{"formula": "P4SO6", "sg": "P21/c", "case": "at 3 GPa", "xc": "rMGGAC", "calculated band gap E_g [eV]": 3.4}
{"formula": "Ag2MgI4 (silver magnesium iodide)", "sg": "#65", "xc": "r2SCAN", "remark": "doubtful", "hole effective mass m_h* harmonically averaged over directions [m_0]": 0.442}
{"formula": "B2 MnNi", "sg": "#221", "case": "-0.5% biaxial strain in the (001) plane", "xc": "r2SCAN", "DOS within ~0.2 eV of E_F [states/eV per atom]": 0.520, "Fermi-surface average of v_F [10⁵ m/s]": 4.202, "electron spin polarization in an energy window around E_F [%]": -38.51, "largest atomic spin magnetic moment [μ_B]": 3.877, "orbital magnetic moment of the most magnetic element [μ_B]": 0.002, "energy relative to the unstrained structure [meV atom⁻¹]": 0.402}
{"formula": "Zr3NiO (zirconium nickel oxide)", "sg": "#63", "xc": "PBEsol+DMFT", "largest local d moment surviving at long times in the paramagnet [μ_B]": 0.040, "max. d-shell μ_inst [μ_B]": 1.059, "QP mass enhancement": 1.057}
{"formula": "AuCr4GeC2", "sg": "#187", "xc": "SevenNet-0 (machine-learned potential)", "C44 [GPa]": 65.54, "Hill-averaged Poisson ratio": 0.358, "v_L (polycrystal) [km/s]": 5.671, "polycrystalline shear wave velocity [km/s]": 2.670, "θ_D from the mean sound velocity [K]": 398.6}
{"formula": "TlIF6", "sg": "#166", "case": "on the lattice of CsIF6", "xc": "r2SCAN", "effective mass of electrons [m_0]": 1.27}
{"formula": "ordered Ga0.125Al0.875As", "sg": "#25", "xc": "HSE06", "calculated min. direct gap [eV]": 2.099, "hole effective mass m_h* harmonically averaged over directions [m_0]": 0.240}
{"formula": "HfNbCoSi2 (hafnium niobium cobalt silicide)", "sg": "#12", "case": "-1.5% biaxial strain in the (010) plane", "xc": "r2SCAN", "V/N [A^3/atom]": 14}
{"formula": "SnHf2S4Se2", "sg": "#156", "case": "-0.75% biaxial strain in the (0001) plane", "xc": "r²SCAN+rVV10", "calculated band gap E_g [eV]": 0.8}
{"formula": "CoPd2NiSi4 (cobalt palladium nickel silicide)", "sg": "#6", "xc": "MACE-MPA-0 (machine-learned potential)", "ΔH_f [eV atom⁻¹]": -0.5}
{"formula": "BaHg2 intermetallic", "sg": "#74", "xc": "PBEsol", "density [g/cc]": 10.03, "mean nearest-neighbour (NN) spacing [Å]": 3.148, "a-axis length [Å]": 5.138, "b [Å]": 7.884, "lattice parameter c [Å]": 8.800, "average nearest-neighbor distance at the 4-coordinate Hg site [Å]": 3.039}
{"formula": "VSi7C8", "sg": "P3m1", "xc": "PBEsol", "V/N [A^3/atom]": 11}
{"formula": "CsCdBiBr6 (cesium cadmium bismuth bromide)", "sg": "#163", "xc": "TM", "remark": "doubtful: it includes the strain energy of another functional's geometry", "ΔH_f [eV atom⁻¹]": -1.2}
{"formula": "Ti2CuAl intermetallic", "sg": "#11", "case": "-1.2% uniaxial strain along [100]", "xc": "r2SCAN", "a-axis length [Å]": 5.589, "b [Å]": 2.881, "lattice parameter c [Å]": 7.993, "density [g/cc]": 5.114, "mean nearest-neighbour (NN) spacing [Å]": 2.624, "smallest first-neighbour distance of copper [Å]": 2.504}
{"formula": "WFe4", "sg": "I4/m", "xc": "r2SCAN", "remark": "doubtful", "bulk elastic modulus [GPa]": 311}
{"formula": "ordered Sr0.75Ca0.25S", "sg": "#123", "xc": "mBEEF", "hole effective mass m_h* harmonically averaged over directions [m_0]": 0.628}
{"formula": "ZrNH", "sg": "P42/mmc", "xc": "OFR2", "DOS within ~0.4 eV of E_F [states/eV per atom]": 0.121, "ΔE relative to the F-43m configuration [meV atom⁻¹]": 251.3}
{"formula": "RuMoTa4C2N4", "sg": "#8", "case": "+1.5% biaxial strain in the (001) plane, other dimensions held", "xc": "optPBE-vdW", "calculated band gap E_g [eV]": 0.0}
{"formula": "SPF3", "sg": "#62", "xc": "GLLB-SC", "hole effective mass m_h* harmonically averaged over directions [m_0]": 1.818}
{"formula": "FrAg3S2 (francium silver sulfide)", "sg": "#164", "xc": "vdW-DF2", "remark": "doubtful: it relaxed to a cell whose proportions differ from the given one's by over 8%", "ΔH_f [eV atom⁻¹]": -0.6}
{"formula": "CeCu2Si2 (cerium copper silicide)", "sg": "#139", "case": "at 4 GPa", "xc": "PBEsol", "V/N [A^3/atom]": 15, "lab value": "CeCu2Si2 (I4/mmm) at ambient pressure: volume = 16.59 Å³/atom (198 K, diffraction)"}
{"formula": "ScU3Cu8Si8 (scandium uranium copper silicide)", "sg": "#107", "case": "+4.5% biaxial strain in the (001) plane", "xc": "r2SCAN", "magnetic moment per atom [Bohr magnetons per atom]": 0.4}
{"formula": "Ca2AuC (calcium gold carbide)", "sg": "#63", "xc": "PET-MAD-S 1.6 (machine-learned potential)", "G_Hill [GPa]": 21.24, "Young's modulus (Voigt–Reuss–Hill average) [GPa]": 56.55, "Hill-averaged Poisson ratio": 0.332, "v_L (polycrystal) [km/s]": 3.828, "polycrystalline shear wave velocity [km/s]": 1.922, "θ_D from the mean sound velocity [K]": 233.0}
{"formula": "Tl2MnSiSe4", "sg": "I-42m", "xc": "PBEsol", "ΔH_f [eV atom⁻¹]": -0.4}